DFT results

optB88-vdW run on W2Cr3Fe (space group Amm2), on the lattice of W2Cr3Mo finished: net magnetization = 0.37 μB/atom
HISS run on CaMnCr4Se8 (space group #216), -1% uniaxial deformation along [111] finished: net magnetization = 1.21 μB/atom
TASK run on Fr2MnI2Cl4 (space group #139), (001) in-plane biaxial strain of -0.5% finished: net magnetization = 0.33 μB/atom
PBEsol run on Fr2Mn2BrCl5 (space group #38), +2.4% uniaxial deformation along [100] (remark: not the ground state) finished: net magnetization = 1.00 μB/atom
r2SCAN run on GdTaO4 (space group P2/c), +3% shear strain between [010] and [100] finished: net magnetization = 1.17 μB/atom [measured: unstrained GdTaO4 (C2/c): saturation moment per atom = 1.147 μB (powder, saturating magnetisation at 2 K and 9 T)]
LDA run on MnAu2Ga (space group #225), -1.2% uniaxial deformation along [110] finished: net magnetization = 0.97 μB/atom
PBEsol run on Sr2MnTeO6 (space group #87) (remark: not the ground state) finished: net magnetization = 0.50 μB/atom
PBEsol run on WVTe4 (space group #187) finished: net magnetization = 0.16 μB/atom
LDA (VWN) run on VPd2Al (space group #225), cell parameters taken from VNi2Al finished: net magnetization = 0.00 μB/atom
PBEsol run on V3Al (space group Pm-3n), +0.75% uniaxial strain along [110] finished: net magnetization = 0.00 μB/atom
r2SCAN+rVV10 run on CoNi2Cu (space group R-3m) finished: net magnetization = 0.80 μB/atom
PBEsol run on NbMn4Al (space group #216) finished: net magnetization = 0.38 μB/atom